Formula, Symmetry, Case, Functional, Remark, Result, experiment
CuInSrS3, Cmcm, -, DFT-PBEsol, -, B_0 59 GPa, -
Bi3Pd4Zr3As, I222, -, DFT-HSE06, -, E_f -0.75 eV/atom, -
Pb3BeN2O, P4/mmm, -, DFT-HSE06, -, V/N 16.9 Å³ per atom, -
Ru4Nb3TaLa2, C222, -, PET-OMat-S (machine-learned potential), -, lowest zone-center optical phonon frequency (negative if imaginary) 67.98 1/cm, -
SnTi3O8, C222, -, DFT (LDA), -, V/N 11.7 Å³ per atom, -
Au5Se, P-62m, -, HISS, -, calculated band gap 0.00 eV, -
AlAgSe2O8, C2/m, -, DFT-PBEsol, -, static ε_r 9.5, -
LuGaAl2O6, R3m, -, r2SCAN+D3(BJ), -, calculated band gap 3.57 eV, -
BFCl2, Cmcm, 1.5 GPa, HSE06+D3, -, V/N 20.3 Å³ per atom, -
SnMgPbSe3, Imm2, -, DFT-HSE06, -, electron effective mass m* 0.20 m₀, -
CaO2, Cmcm, +1.5% biaxial strain parallel to (001), DFT-PBEsol, -, lowest zone-center optical phonon frequency (negative if imaginary) 47.65 1/cm, -
MnIrPtAu, Pmmm, -, DFT-PBEsol, -, E_f 0.00 eV/atom, -
TiNbTa4C3, P3m1, -, r2SCAN+SOC, -, calculated band gap 0.00 eV, -
Al2NbTi, Pmn2_1, -, DFT-r2SCAN, -, V/N 16.4 Å³ per atom, -
L21 Rh2MnGe, -, -, DFT-r2SCAN, -, V/N 13.7 Å³ per atom, -
cubic perovskite ZnRbF3, Pm-3m, -, DFT-r2SCAN, -, V/N 13.9 Å³ per atom, ZnRbF3 (P63/mmc): volume 14.50 Å³/atom (diffraction)
CsRb3N6I2, P4, -, DFT-HSE06, -, directionally averaged hole effective mass (harmonic mean) 1.353 m₀; mixing energy relative to Rb2N3I and Cs2N3I in the P4/mbm structure 2.821 meV atom⁻¹, -
AlPOTe2Se, P1, -, DFT-PBEsol, -, directionally averaged hole effective mass (harmonic mean) 0.730 m₀; G_H 10.61 GPa; Hill-averaged Young's modulus 26.50 GPa; maximum phonon frequency at Γ (simulation cell) 913.3 1/cm; mixing energy relative to AlPOSe3 and AlPOTe3 in the P1 structure 11.86 meV atom⁻¹; isotropic Poisson ratio (VRH) 0.249, -
NiCuAg8, Cmmm, -1.5% biaxial strain parallel to (001), DFT-PBEsol, without LO-TO splitting, highest-frequency Γ mode without LO–TO splitting 217 1/cm, -
PtPd2, P-3m1, -, DFT-PBEsol, without LO-TO splitting, highest-frequency Γ mode without LO–TO splitting 208 1/cm, -
Sc2S2Te, Immm, "+4.5% (100) biaxial strain, out-of-plane dimension fixed", GLLB-SC, -, calculated min. direct gap 2.412 eV, -
FeRuBaSe6, P312, -, DFT-r2SCAN, doubtful: it relaxed to a cell whose proportions differ from the given one's by over 8%, V/N 26.9 Å³ per atom, -
Al2AgCuCo4, Cmmm, -, DFT-PBEsol, doubtful: it relaxed to a cell whose proportions differ from the given one's by over 8%, calculated band gap 0.00 eV, -
TiGeO4, I-4m2, -, DFT-PBEsol, -, E_f -2.40 eV/atom, -